formula & space group & case & experimental value & theory & remark & result \\
\hline
tetragonal Zn$_2$OSe & I$\bar{4}$2d & - & - & r2SCAN meta-GGA & - & shear modulus 35 GPa; Young's modulus 95 GPa \\
cubic Co$_7$Si$_{16}$As & Fm$\bar{3}$m & - & - & r2SCAN meta-GGA & - & energy of formation -0.29 eV per atom \\
K2Pd3Te4 & Fmmm & (001) surface & - & learned potential, on a structure that it relaxed and DFT didn't & - & adsorption energy of H by a learned potential, on a structure that it relaxed and DFT didn't 1.31 eV \\
monoclinic Cu$_2$HgSiSe$_2$S$_2$ & C2 & (100)-oriented surface & - & r2SCAN meta-GGA & - & ionization potential 5.01 eV \\
tetragonal PbO (lead(II) oxide) & P4/nmm & - & formation enthalpy -219.4 kJ/mol (298 K, Kubaschewski thermochemical tables) & HSE06 hybrid DFT & - & energy of formation -1.05 eV per atom \\
Zn2SnSe4 & I-42m & - & - & r2SCAN meta-GGA & - & density 5.19 g/cm³; energy above competing phases 19 meV/atom; cohesive energy 2.98 eV/atom \\
monoclinic Sc$_2$Ti$_3$Si$_4$ & P2$_1$/c & (11$\bar{3}$)-oriented surface & - & r2SCAN+rVV10 & - & work function 3.86 eV \\
orthorhombic BiSb$_3$S$_6$ & Pmc2$_1$ & - & - & G0W0 from r2SCAN & - & calculated excess of the least direct gap over the band gap by G0W0, before the exciton 0.00 eV \\
tetragonal Ga$_2$MoO$_6$ & P4$_2$/mnm & - & - & G0W0 from r2SCAN & - & calculated band gap by G0W0 2.04 eV \\
GeMo2O8 & P2/c & - & - & HSE06 hybrid DFT & - & calculated band gap 3.91 eV \\
cubic YBi$_{12}$O$_{20}$ & I23 & - & - & r2SCAN meta-GGA & - & density 9.09 g/cm³; energy above competing phases 60 meV/atom; cohesive energy 4.09 eV/atom; states at Fermi level 0.37 per eV per atom \\
orthorhombic Ce$_5$Zr$_3$O$_{16}$ & C222 & - & - & r2SCAN meta-GGA & - & energy of formation -3.69 eV per atom \\
ZrNbSb & I4/mmm & - & - & r2SCAN meta-GGA & - & density 7.99 g/cm³; energy above competing phases -10 meV/atom; cohesive energy 5.52 eV/atom; states at Fermi level 0.58 per eV per atom \\
cubic ordered Hg$_{0.25}$Cd$_{0.75}$S & P$\bar{4}$3m & Ge$_\text{S}$ center & - & the study of a defect (r2SCAN+rVV10, along one configuration coordinate) & - & defect's Huang-Rhys factor 68.2 \\
tetragonal Mn$_5$Ga$_3$ & P4/mmm & (100)-oriented surface & - & r2SCAN meta-GGA & - & surface energy 1.39 J/m² \\
monoclinic MnTaO$_4$ & P2/c & - & - & HSE06 hybrid DFT & - & calculated band gap 3.00 eV \\
triclinic Ag$_3$BiTe$_4$ & P$\bar{1}$ & (001)-oriented surface & - & r2SCAN+rVV10 & - & work function 5.33 eV \\
orthorhombic Dy$_3$Au$_4$Zn$_2$ & Amm2 & - & - & r2SCAN+rVV10 & 4f moments left out & net moment 0.00 μB per atom \\
hexagonal Zr$_{10}$Hg$_3$Sb$_3$ & P$\bar{6}$2m & - & - & r2SCAN meta-GGA & - & bulk modulus 116 GPa \\
Fe4Co8GaSi3 & R-3m & - & - & r2SCAN meta-GGA & - & shear modulus 120 GPa; Young's modulus 306 GPa \\
CuNbO3 & C2/m & - & - & r2SCAN meta-GGA & - & electrons' distance to the next band at their edge 0.68 eV; holes' least distance to the next band, among the states near their edge 0.00 eV; hole mass in the lightest direction 10.22 mₑ; hole mass in the heaviest direction 23.19 mₑ; distance from the holes' edge to the other spin's 0.00 eV; holes' distance to the next band at their edge 0.29 eV \\
defect stannite HgIn$_2$Te$_4$ & - & - & - & r2SCAN+rVV10 & - & net moment 0.00 μB per atom \\
triclinic NiGa$_3$(NO$_2$)$_4$(NO$_3$)$_{16}$ & P1 & - & - & r2SCAN+rVV10 & the magnetic order is undecided & largest atomic moment 1.89 μB; magnetisation 0.04 T; lead of parallel spins over the best other order 0.0 meV per magnetic atom \\
beta-NaFeO2-type lithium thioindate & - & - & - & r2SCAN+rVV10 & - & bulk modulus 42 GPa \\
rhombohedral Tl$_2$Mg$_3$Cl$_8$ & R$\bar{3}$m & - & - & r2SCAN+rVV10 & - & bulk modulus 27 GPa \\
AgCd2AlTe4 & I-42m & - & - & derived from HSE06, and from the study of doping limits (r2SCAN, against HSE06's band edges) & - & span between the two doping limits 0.95 eV \\
orthorhombic Tb$_2$Ni$_2$Sn & Immm & (010)-oriented surface, non-spin-polarized & - & r2SCAN meta-GGA & - & surface energy 1.27 J/m² \\
monoclinic Zr$_2$CoNi$_6$ & C2/m & - & - & r2SCAN meta-GGA & the magnetic order is undecided & net moment 0.25 μB per atom \\
orthorhombic V$_3$CAs & Cmcm & compare: mixture & - & PBEsol against the same mixture relaxed again & - & energy in PBEsol above the mixture of its competing phases -21 meV per atom \\
LiGe3AsTe5 & R3m & - & - & HSE06+D3 & - & calculated least direct gap 0.72 eV; calculated band gap with spin-orbit coupling 0.34 eV; density 6.33 g/cm³; energy above competing phases 21 meV/atom \\
cubic Ag$_8$H & Fm$\bar{3}$m & non-spin-polarized & - & r2SCAN meta-GGA & - & volume 15.8 Å³ per atom \\
rhombohedral Ce$_3$Rh$_4$ & R$\bar{3}$ & (3$\bar{2}$$\bar{1}$2)-oriented surface & - & r2SCAN meta-GGA & - & work function 3.20 eV \\